DFT results

Experiment gives Rb2SnCl6 (Fm-3m) a volume of 28.94 Å³/atom (diffraction). We ran DFT (r2SCAN) on vacancy-ordered double perovskite Rb2SnCl6 (Fm-3m) and found that its volume is 29.3 Å³ per atom.

When zinc blende beryllium monosulfide (F-43m, #216) (-2% strain applied along the [110] axis) is calculated with r2SCAN+D3(BJ), the volume is 14.1 Å³ per atom.

We ran DFT-PBEsol on orthorhombic Ta6NiPt3 (Amm2, #38) (remark: doubtful: it relaxed to a cell whose proportions differ from the given one's by over 8%) and found that its volume is 16.2 Å³ per atom.

As measured, unstrained WS2 (P63/mmc) has a volume of 17.68 Å³/atom (diffraction). We ran rev-vdW-DF2 on 2H-tungsten(IV) sulfide (P63/mmc, #194) (-1% (0001) biaxial strain) and found that its volume is 17.7 Å³ per atom.

We ran DFT (r2SCAN) on orthorhombic Na2PtSe2 (Cmc21, #36) (+2.4% strain applied along the [010] axis) and found that its volume is 22.8 Å³ per atom.

We ran DFT-PBEsol on rhombohedral InGa2AlO6 (R-3, #148) (+0.75% (0001) biaxial strain) and found that its volume is 10.7 Å³ per atom.

When BeCdGeO4 (I-4) is calculated with hybrid DFT (HSE06), the volume is 12.1 Å³ per atom.

When trigonal Ca3Hf2PbO9 (P-3m1, #164) is calculated with hybrid DFT (HSE06), the volume is 13.9 Å³ per atom.

In experiments on SrAg2Sn2 (I4/mmm), the volume is 25.58 Å³/atom (diffraction). When tetragonal SrAg2Sn2 (I4/mmm, #139) is calculated with rev-vdW-DF2, the volume is 26.6 Å³ per atom.

We ran r2SCAN+rVV10 on cubic ScTiNi4 (F-43m, #216) and found that its volume is 12.7 Å³ per atom.

We ran mBEEF on trigonal HfZr3Pt2N2 (P3m1, #156) and found that its volume is 15.4 Å³ per atom.

When rhombohedral Ta2Ti2C3 (R3m, #160) is calculated with PET-MAD-S 1.6 (machine-learned potential), the volume is 11.9 Å³ per atom.